GeSi3O8 (space group Cmmm) | PBEsol | unit-cell parameter a: 5.987 Å | unit-cell edge length b: 6.033 Å | lattice parameter c: 5.474 Å | density: 4.785 g/cm3 | mean nearest-neighbour distance: 1.783 Å | mean nearest-neighbour (NN) distance of germanium for a coordination number of 6: 1.872 Å
orthorhombic MoCr₂Ge₆ (space group C222, No. 21) | PBE | unit-cell parameter a: 4.762 Å | unit-cell edge length b: 8.217 Å | lattice parameter c: 6.682 Å | density: 8.076 g/cm3 | mean nearest-neighbour distance: 2.591 Å | separation of the closest pair of atoms: 2.573 Å
trigonal TaSiC₂ (space group P3m1, No. 156), In substitutional on Ta, 1 in every 9 substituted | r2SCAN | unit-cell parameter a: 3.217 Å | lattice parameter c: 5.535 Å | average distance from the dopant site to its 4 nearest neighbors: 2.220 Å | volume change per atom: 0.663 %
trigonal GePb₃C₃Sn (space group P3m1, No. 156) | PBEsol | unit-cell parameter a: 3.853 Å | lattice parameter c: 12.86 Å | density: 8.523 g/cm3 | mean nearest-neighbour distance: 2.306 Å | separation of the closest pair of atoms: 2.182 Å
trigonal Sn₄SSe₇ (space group P3m1, No. 156) | PBE+D3(BJ) | unit-cell parameter a: 3.819 Å | lattice parameter c: 23.91 Å
tetragonal HgAl₂S₄ (space group P4̄2m, No. 111), Cl substitutional on S, 25% Cl doping | PBE | unit-cell parameter a: 5.176 Å | lattice parameter c: 7.217 Å | average distance from the dopant site to its 3 nearest neighbors: 2.752 Å | volume change per atom: 18.86 %
orthorhombic BaSrZr₂O₆ (space group Imm2, No. 44), F substitutional on O (site 3 of 3), 16.7% F doping | r2SCAN | unit-cell parameter a: 5.922 Å | unit-cell edge length b: 8.464 Å | lattice parameter c: 5.897 Å | average distance from the dopant site to its 2 nearest neighbors: 2.261 Å | volume change per atom: 2.438 %
monoclinic HfTa₂C₃ (space group C2/m, No. 12), N substitutional on C (site 1 of 2), 1 in every 15 substituted | r2SCAN | unit-cell parameter a: 5.521 Å | unit-cell edge length b: 9.576 Å | lattice parameter c: 3.192 Å | average distance from the dopant site to its 6 nearest neighbors: 2.289 Å | volume change per atom: -0.234 %
trigonal HfAsI (space group P3m1, No. 156), biaxially strained by -1% in the ordered crystal's own (0001) plane | PBE+D3(BJ) | unit-cell parameter a: 3.816 Å | lattice parameter c: 6.379 Å
In2SbBi (space group P4mm), Ge substituting for Bi, 1 in 8 | PBE+D3(BJ) | unit-cell parameter a: 4.868 Å | lattice parameter c: 4.737 Å | average distance from the dopant site to its 4 nearest neighbors: 2.939 Å | volume change per atom: -1.749 %
FeAs2 (space group Pnnm) | PBEsol | unit-cell parameter a: 5.258 Å | unit-cell edge length b: 5.924 Å | lattice parameter c: 2.848 Å; vs measured: a = 5.301, b = 5.986, c = 2.882 Å (diffraction, on the paper's own axes)
MoS2, P substituting for S in a sheet, 1 in 24 | r2SCAN | unit-cell parameter a: 3.196 Å | thickness between the outermost atoms: 3.096 Å | average distance from the dopant site to its 3 nearest neighbors: 2.402 Å | ΔA_atom/A_atom: 0.788 %